Al4P3As [Cm], -2.4% uniaxial strain along [010] by DFT (PBE) → average volume per atom 21.2 Å³ per atom
ordered Sn0.375Si0.125Ge0.5 [P3m1] by PET-OMat-S (machine-learned potential) → average volume per atom 28.0 Å³ per atom
Al2B2N3P [P-6m2] by DFT-LDA → average volume per atom 12.5 Å³ per atom
Nb2CoNi [Pmmm] by DFT (PBE) → average volume per atom 14.2 Å³ per atom
ScAlN2 [P4/mmm], at 6 GPa by DFT (PBE) → average volume per atom 9.9 Å³ per atom
HgSiNP [P-6m2] by rev-vdW-DF2 → average volume per atom 19.6 Å³ per atom
rutile GeO2 [P4_2/mnm] by PET-OMat-S+D3(BJ) (machine-learned potential) → average volume per atom 9.6 Å³ per atom [experimental value: volume = 9.21 Å³/atom (diffraction)]
Fe2RhNi [P4/mmm] by DFT (PBE) → average volume per atom 12.6 Å³ per atom
ordered In0.25Al0.75N [P3m1], P = 10 GPa by PBE+D3(BJ) → average volume per atom 11.1 Å³ per atom
Mg2CdO3 [Immm], +3% biaxial strain in the (001) plane by optB88-vdW → average volume per atom 11.6 Å³ per atom
NiCu [Pmmn], (001)-plane biaxial strain: +1.5% by DFT (PBEsol) → average volume per atom 11.1 Å³ per atom
NaAuO2 [Cmcm] by PET-OMat-S (machine-learned potential) → average volume per atom 16.0 Å³ per atom
LaRu2Si2 [I4/mmm] by PET-OMat-S (machine-learned potential) → average volume per atom 18.0 Å³ per atom
AlLa [Pm-3m] by r2SCAN meta-GGA → average volume per atom 27.7 Å³ per atom
TiSi [Cmmm], +1% biaxial strain in the (100) plane by DFT (PBEsol) → average volume per atom 14.2 Å³ per atom
TiMoSi4 [F222] by PET-OMat-S (machine-learned potential) → average volume per atom 13.8 Å³ per atom
AsSbSe2Te [R3m] by PET-MAD-S 1.6+D3(BJ) (machine-learned potential) → average volume per atom 26.5 Å³ per atom
ordered WSi0.5Ge0.5 [C2/m] by LAK → average volume per atom 15.1 Å³ per atom
Na2SiO3 [Cmc2_1], (010)-plane biaxial strain: +1.2% by PBEsol+D3 → average volume per atom 12.8 Å³ per atom [experimental value: unstrained Na2SiO3 (Cmc21): volume = 12.58 Å³/atom (diffraction)]
BiScN2 [C2/m] by PET-MAD-S 1.6+D3(BJ) (machine-learned potential) → average volume per atom 13.8 Å³ per atom
hcp La, (0001)-plane biaxial strain: +0.8% by r2SCAN meta-GGA → average volume per atom 38.4 Å³ per atom [experimental value: unstrained La (Fm-3m): volume = 37.30 Å³/atom (diffraction)]
CrMoN2 [Pmm2] by r²SCAN+rVV10 → average volume per atom 9.1 Å³ per atom
FeCo7 [P-6m2], (0001)-plane biaxial strain: +0.8% by SevenNet-l3i5 (machine-learned potential) → average volume per atom 11.0 Å³ per atom
spinel LiTi2O4 by r2SCAN meta-GGA → average volume per atom 10.6 Å³ per atom [experimental value: volume = 10.55 Å³/atom (diffraction)]
Cr3PtSeTe3 [P3m1] by DFT (PBEsol) → average volume per atom 20.1 Å³ per atom
AuGaF4 [Cmmm] by PBE+D3(BJ) → average volume per atom 15.3 Å³ per atom
Ba2LaTaO6 [R-3], (0001)-plane biaxial strain: +3% by PET-OMAD-S (machine-learned potential) → average volume per atom 16.7 Å³ per atom
Au3Cu5In8 [P-3m1] by vdW-DF-cx → average volume per atom 20.1 Å³ per atom
HfSO5 [Pnma] by SevenNet-l3i5 (machine-learned potential) → average volume per atom 16.0 Å³ per atom
GaAlN2 [P3m1], -1.5% biaxial strain in the (11-20) plane by DFT (PBE) → average volume per atom 11.0 Å³ per atom
Ni2AuAg [Pmm2], uniaxially strained by -2% along [100] by MACE-MPA-0 (machine-learned potential) → average volume per atom 14.6 Å³ per atom
MnMoB2 [I-4m2] by DFT (PBEsol) → average volume per atom 9.2 Å³ per atom